Calculated properties

compound; symmetry; case; method; remark; result; experiment
trigonal HfZr₃C₂; P3̄m1; -; MS-B86bl; -; electronic density of states near the Fermi level (within about 0.4 eV) 0.752 states/eV per atom; -
tetragonal Pb₄SnSSe₄; I4/m; -; PBEsol; -; calculated min. direct gap 0.168 eV; -
Li2TeS3; P21/c; (001) surface, 11.5 Å film; HSE06; -; calculated band gap 1.80 eV; bulk Li2TeS3 (P21/c): optical gap 1.95 eV (at an unstated temperature, from the optical absorption spectrum)
tetragonal AgBiF₄; I4₁md; -; PBEsol; -; "a-axis lattice constant 7.670 angstrom; lattice constant c 7.404 angstrom; crystal density 5.991 g cm⁻³; avg. NN distance rNN 2.240 angstrom; smallest interatomic separation 2.168 angstrom"; -
orthorhombic NiV₂O₆; Amm2; -; r²SCAN; -; maximum site-projected spin moment 1.642 μB; -
TlOCl; Pmmn; -; HSEsol; -; calculated band gap 1.91 eV; -
SrScP; -; film with its surfaces parallel to the (100) planes, roughly 10 angstroms thick, using the ordered phase's crystallographic axes, outermost scandium atoms replaced by tin; r²SCAN; -; electronic density of states near the Fermi level (within about 0.2 eV) 0.791 states/eV per atom; -
monoclinic AgInSeO₅; C2/c; neutral vacancy on the O sublattice (3-fold site), 32-atom simulation cell; r²SCAN; -; "calculated width of the largest electronic gap close to EF 1.626 eV; calculated gap between the highest occupied and lowest unoccupied levels 1.626 eV"; -
zinc blende HgSe; -; Co substituting for Hg, 1 in every 27 substituted; r²SCAN; doubtful: the moment doesn't fit the electron count, so bands are partly filled on this k-mesh; calculated gap between the highest occupied and lowest unoccupied levels 0.000 eV; -
monoclinic Ca₂ScCu₉; C2/m; (100) facet, 8.2 Å thick layer; r²SCAN; -; surface energy per unit area 1.09 J m⁻²; -
hexagonal In₃AlO₆; P6̄m2; -; PBEsol; -; bulk modulus B0 174 GPa; -
trigonal ZrCl; P3̄m1; 2D slab, 3 layers thick; r2SCAN+D3(BJ); -; vacuum work function 4.50 eV; -
tetragonal PtAg₃; I4/mmm; (100) facet, 4.0 Å thick layer; r2SCAN+SOC; -; electronic density of states near the Fermi level (within about 0.2 eV) 0.452 states/eV per atom; -
pyrite-type PtN₂; -; Rh substituting for Pt, 1 in every 16 substituted; r2SCAN+rVV10; doubtful; ΔE_sub -0.11 eV; -
orthorhombic UB₂C; Pmma; neutral B-on-C antisite, 32-atom simulation cell; PBEsol; doubtful; "M_tot per cell 3.818 μB; maximum site-projected spin moment 0.383 μB"; -
tetragonal In₂GeTe; I4̄2d; (110) facet, 4.5 Å thick layer; r²SCAN; -; surface energy per unit area 0.39 J m⁻²; -
LaNi2SnP; P4/nmm; (100) surface, 6.4 Å film; r²SCAN; -; surface energy per unit area 1.13 J m⁻²; -
rhombohedral BaTiF₆; R3̄m; (112̄0) facet, 14.8 Å thick layer; r²SCAN; -; calculated min. direct gap 5.034 eV; -
CaTi2O4-type MgCr₂O₄; -; neutral vacancy on the O sublattice (next to 4 Cr), 42-atom supercell, referenced to the pure elements; PBEsol; not the ground state; E_f 4.88 eV; -
PbFCl-type NdSeF; -; -; PBEsol+SOC; doubtful; "maximum site-projected spin moment 2.866 μB; highest atom-resolved orbital moment mL in absolute value 1.846 μB"; -
trigonal ZnNbF₆; P312; (112̄0) facet, 7.5 Å thick layer; HSEsol; -; calculated band gap 0.00 eV; -
hexagonal Sc₆MoAs₂; P6̄2m; -; r²SCAN; -; ΔHf -0.77 eV per atom; -
AgInTiS3; Cmcm; (010) surface, 15.1 Å film; HISS; -; calculated min. direct gap 0.570 eV; -
wolframite-type GaTaO₄; P2/c; -; DD-RSH-CAM; -; "calculated width of the largest electronic gap close to EF 6.285 eV; calculated gap between the highest occupied and lowest unoccupied levels 6.285 eV"; band gap 4.61 eV (powder, diffuse reflectance)